Crystal  Symmetry  System  Theory  Remark  Result  measured
CsRbAs$_{3}$  Fmmm, #69  -  DFT-PBEsol  -  orientationally averaged effective hole mass (harmonic average) 0.466 m_0  -
Ru$_{2}$Si  Pnma, #62  Ni replacing Si (Ni$_\text{Si}$), sublattice concentration 1/8  DFT-HSE06  -  mean density of states in a window of roughly ±0.4 eV centred on E$_{F}$ 0.549 states/eV per atom  -
ordered Mg$_{0.5}$Zn$_{0.5}$MoN$_{2}$  P$\bar{3}$m1, #164  C replacing N (C$_\text{N}$) (next to 3 Mg and 3 Mo), sublattice concentration 1/16  DFT (LDA)  doubtful: it includes the strain energy of another functional's geometry  ΔE$_{sub}$ 3.3 eV  -
LiFeHf$_{2}$O$_{6}$  R3, #146  -  DFT-HSE06  -  volume 11 A^3/atom  -
Sc$_{2}$CuSi$_{3}$  Fmmm, #69  Ti replacing Sc (Ti$_\text{Sc}$) (next to 2 Cu and 10 Si), sublattice concentration 1/12  DFT-PBEsol  -  ΔE$_{sub}$ 0.9 eV  -
Pb4CdTe2S3  Immm  -  SCAN  -  conduction-band effective mass 0.19 m_0  -
Sr3NiAu  C2/m  (010) surface, 8.2 Å film  DFT-r2SCAN  -  mean density of states in a window of roughly ±0.2 eV centred on E$_{F}$ 0.688 states/eV per atom  -
CdP2  Pna21  W substituting for Cd, 1 in 8  r2SCAN+rVV10  -  ΔE$_{sub}$ 2.8 eV  -
KLiS  P6$_{3}$/mmc, #194  (11$\bar{2}$0) slab, thickness t = 10.4 Å  r2SCAN+D3(BJ)-ATM  -  E$_{vac}$ − E$_{VBM}$ 4.4 eV  -
RuZnCd$_{5}$  Immm, #71  -  PET-OMat-S (machine-learned potential)  -  formation enthalpy 0.1 eV atom⁻¹  -
Ca2AgSi3  Fmmm  As substituting for Si (site 2 of 2), 1 in 12  DFT-r2SCAN  -  ΔE$_{sub}$ -0.3 eV  -
ordered Cs$_{0.25}$K$_{0.25}$Na$_{0.5}$MgBi  I4mm, #107  -  evGW@r2SCAN  -  theoretical E$_{gap}$ 0.9 eV  -
AlBN2  R3m  (11-20) surface, 5.7 Å film  vdW-DF-cx  doubtful: it includes the strain energy of another functional's geometry  γ$_{surf}$ 1.6 J/m^2  -
ScAg$_{8}$  I4/mmm, #139  (110) slab, thickness t = 12.2 Å  BLYP  -  γ$_{surf}$ 0.6 J/m^2  -
Ba$_{3}$Cu$_{2}$O$_{5}$  -  (010) slab, thickness: approx. 8 Å, indexing: ordered cell, substitution: Sr for outermost Ba  HSEsol  -  E$_{vac}$ − E$_{VBM}$ 4.1 eV  -
Ti$_{2}$VSi$_{3}$  Amm2, #38  (010) slab, thickness t = 9.3 Å  DFT-PBEsol  -  mean density of states in a window of roughly ±0.2 eV centred on E$_{F}$ 0.794 states/eV per atom  -
Y2Ga3Al3  R-3m  neutral Al-on-Ga antisite, 32-atom cell, from the pure elements  DFT-r2SCAN  -  defect formation energy 0.1 eV  -
SnSe$_{2}$  R$\bar{3}$m, #166  2D sheet, 2 ML  rVV10  -  CBM depth below vacuum 5.8 eV  SnSe2 (P-3m1): electron affinity 5.18 eV (n-type)
Ti$_{2}$Co$_{2}$Pd  P4/mbm, #127  -  r2SCAN+rVV10  -  formation enthalpy -0.3 eV atom⁻¹  -
BaSr$_{2}$Pd  Cmcm, #63  Na replacing Sr (Na$_\text{Sr}$), sublattice concentration 1/12  MS1  doubtful: it includes the strain energy of another functional's geometry  ΔE$_{sub}$ 0.3 eV  -
Cu$_{3}$Si  C2/m, #12  Bi replacing Si (Bi$_\text{Si}$), sublattice concentration 1/8  DFT-r2SCAN  -  unit-cell edge length a 5.186 Å; length of lattice vector b 5.166 Å; c 7.706 Å; average nearest-neighbor distance at the 12-coordinate dopant site 2.731 Å; relative change in mean atomic volume 4.726 %  -
MnAl6  Cmcm  -  r2SCAN+rVV10  -  mean density of states in a window of roughly ±0.4 eV centred on E$_{F}$ 0.316 states/eV per atom  -
ScTaO$_{4}$  P2/m, #10  -  r2SCAN+D3(BJ)  -  strong-absorption onset (α = 10 μm⁻¹) 4.669 eV; reflectivity R(λ = 589 nm) 13.71 %; index of refraction at 589 nm 2.176; optical extinction coefficient at a wavelength of 589 nm 0.000; index of refraction at 193 nm 2.156; optical extinction coefficient at a wavelength of 193 nm 1.132  -
InGa$_{2}$P$_{3}$  P$\bar{4}$m2, #115  neutral H interstitial defect (H$_\text{i}$), calculated in a cell of 24 atoms  DFT-HSE06  -  theoretical energy gap between occupied and unoccupied states 0.000 eV  -
Mg3La3PdIn2  P-62m  (10-10) surface, 6.6 Å film  DFT-HSE06  doubtful: it includes the strain energy of another functional's geometry  γ$_{surf}$ 1.0 J/m^2  -
KCuHfS3  Cmcm  Nb substituting for Hf, 1 in 6  DFT-HSE06  -  theoretical widest band gap in the vicinity of the Fermi level 1.295 eV; theoretical energy gap between occupied and unoccupied states 1.295 eV; M$_{tot}$ per cell 1 μ_B; largest atomic spin magnetic moment 0.723 μ_B  KCuHfS3 (Cmcm): optical gap 1.7 eV (roughly, at an unstated temperature, by diffuse reflectance, on a powder)
BaYF$_{5}$  C2/c, #15  Eu replacing Y (Eu$_\text{Y}$), sublattice concentration 1/4  PBE0  doubtful  theoretical widest band gap in the vicinity of the Fermi level 6.172 eV  -
L12 TaCo$_{3}$  Pm$\bar{3}$m, #221  Mg replacing Ta (Mg$_\text{Ta}$), sublattice concentration 1/8  HSE03  -  mean density of states in a window of roughly ±0.4 eV centred on E$_{F}$ 0.362 states/eV per atom  -
KAlS2  C2/c  (001) surface, 10.1 Å film  DFT-PBEsol  -  CBM depth below vacuum 2.6 eV  -
ordered SnZnTe$_{1.25}$Se$_{0.75}$  Cmm2, #35  -  vdW-DF3-opt2  doubtful: it includes the strain energy of another functional's geometry  formation enthalpy -0.3 eV atom⁻¹  -
Pt$_{2}$Si  I4/mmm, #139  Li replacing Pt (Li$_\text{Pt}$), sublattice concentration 1/32  HISS  -  mean density of states in a window of roughly ±0.4 eV centred on E$_{F}$ 0.215 states/eV per atom  -
Ti4Mo3  C2/m  (110) surface, 8.0 Å film  DFT-r2SCAN  -  nearest-neighbor distance averaged over all atoms 2.584 Å; z$_{max}$ − z$_{min}$ of the slab's atomic positions 6.959 Å; shortest interatomic distance d$_{min}$ 2.469 Å  -